Computed values

| formula | symmetry | method | remark | result | experiment |
|---|---|---|---|---|---|
| K2S | Fm-3m | HSE06 | - | calculated Eg 3.30 eV | - |
| α-Ti3AlC2 | - | MS2 | without LO-TO splitting | top zone-centre optical mode 677 1/cm | highest zone-centre phonon = 658 cm⁻¹ (Raman scattering) |
| monoclinic Sb2O5 | C2/c, #15 | r2SCAN, corrected for spin-orbit coupling | - | ΔHf -1.40 eV per atom | formation enthalpy = -971.9 kJ/mol (298 K) |
| body-centered cubic Na | - | r2SCAN+D3 | - | elastic stiffness constant C33 9.4 GPa; elastic stiffness constant C44 6.8 GPa; elastic stiffness constant C66 6.8 GPa | C44 = 4.19 GPa (cubic, single crystal, 299 K) |